DFT results

RbYS₂ in R3̄m, -0.8% biaxial strain parallel to (0001)
functional: SevenNet-l3i5 (machine-learned potential)
energy relative to the unstrained cell: 0.962 meV/atom
mean in-plane stress, positive in tension: -0.699 GPa

fcc Pt
functional: vdW-DF-cx
remark: doubtful
density of states within about 0.4 eV of the Fermi level: 1.514 states/eV per atom

W in Im3̄m
functional: r2SCAN
phonon-limited resistivity at 300 K: 5 μΩ cm
experimental value: resistivity = 5.6 μΩ cm (bcc, 298 K)

wurtzite AlN in P6₃mc, uniaxial strain ε = +2% along [112̄0]
functional: PET-OMAD-S (machine-learned potential)
mean lattice thermal conductivity at 300 K: 279.6 W/(m K)
lattice thermal conductivity across the c axis at 300 K: 287.5 W/(m K)
lattice thermal conductivity along the c axis at 300 K: 263.7 W/(m K)
mean lattice thermal conductivity at 300 K with a single isotope of each element: 279.9 W/(m K)
experimental value: unstrained AlN (2H, P63mc): thermal conductivity = 2.85 W/(cm K); unstrained AlN (P63mc): thermal conductivity = 260 W/(m K) (ceramic, >99.8% purity); unstrained AlN (wurtzite, P63mc): thermal conductivity = 180 W/(m K) (ceramic)

rock-salt BaS in Fm-3m
functional: PBEsol
shear modulus (Hill average): 26.08 GPa
Young's modulus (Hill average): 65.95 GPa
elastic constant C11: 104.8 GPa
elastic constant C12: 17.59 GPa
elastic constant C44: 18.24 GPa
Poisson's ratio (Hill average): 0.264

K₄ZnAs₂ in R3̄m, biaxially strained by +2% in the (0001) plane, cell otherwise fixed
functional: PET-MAD-S 1.6 (machine-learned potential)
energy relative to the unstrained cell: 3.628 meV/atom
mean in-plane stress, positive in tension: 0.721 GPa

TaMoN₂ in P6̄m2
functional: PBE
density of states within about 0.2 eV of the Fermi level: 0.385 states/eV per atom

CaPd₂Ge₂ in I4/mmm
functional: PBEsol
density of states within about 0.2 eV of the Fermi level: 0.522 states/eV per atom
shear modulus (Hill average): 29.73 GPa
Young's modulus (Hill average): 81.06 GPa
elastic constant C11: 141.2 GPa
elastic constant C12: 55.94 GPa
elastic constant C13: 89.50 GPa

rutile SnO2 in P42/mnm, -0.8% biaxial strain in the (001) plane
functional: r2SCAN
mean electron mass: 0.22 m_e
experimental value: unstrained SnO2 (P42/mnm): electron mass = 0.3 m_e (density-of-states)

TaRe₂ in P3̄m1
functional: PBEsol
lowest optical phonon at the zone centre (negative if imaginary): 128.3 cm⁻¹
resistivity from phonons at 300 K (in the basal plane): 13.00 μΩ cm
resistivity from phonons at 300 K (along c): 15.66 μΩ cm
electron-phonon coupling constant λ: 0.806
electrons' mean free path at 300 K: 4.823 nm

rock-salt ScSb in Fm3̄m
functional: revTPSS
elastic constant C44: 24.05 GPa
Poisson's ratio (Hill average): 0.266
longitudinal speed of sound in a polycrystal: 4.686 km/s
transverse speed of sound in a polycrystal: 2.646 km/s
elastic Debye temperature: 300.0 K

ZnGa₂ in Fm3̄m
functional: PBEsol
volume: 18 Å³/atom

W₂GeSi₃ in P4mm
functional: PBEsol
remark: without LO-TO splitting
top optical phonon: 438 cm-1

AuPdIn in F4̄3m
functional: PBE
remark: without LO-TO splitting
top optical phonon: 150 cm-1

MoP in P6̄m2, 6 GPa
functional: PBEsol
elastic Debye temperature: 621.8 K
experimental value: MoP (hexagonal WC-type, P-6m2) at ambient pressure: Debye temperature = 573 K (single crystal, calorimetric, specific heat)

RuCuAl₄ in I422
functional: PET-OMAD-S (machine-learned potential)
volume: 15 Å³/atom